* 6H hexagonal perovskite Ba₃SrTa₂O₉, 9 GPa: PBEsol average volume per atom 15.0 Å3/atom [lab value: Ba3SrTa2O9 (P63/m) at ambient pressure: volume 16.35 Å³/atom (diffraction)]
* BaHg₂P₂ (barium mercury phosphide) [P3̄m1]: PBEsol average volume per atom 24.9 Å3/atom
* Al₄SiC₄ [P6₃mc], 1.5 GPa: PBEsol average volume per atom 11.1 Å3/atom [lab value: Al4SiC4 (P63mc) at ambient pressure: volume 11.20 Å³/atom (298 K, diffraction)]
* WC-type molybdenum mononitride [P6̄m2]: SevenNet-l3i5 (machine-learned potential) average volume per atom 10.3 Å3/atom [lab value: MoN (P63mc): volume 10.01 Å³/atom (diffraction)]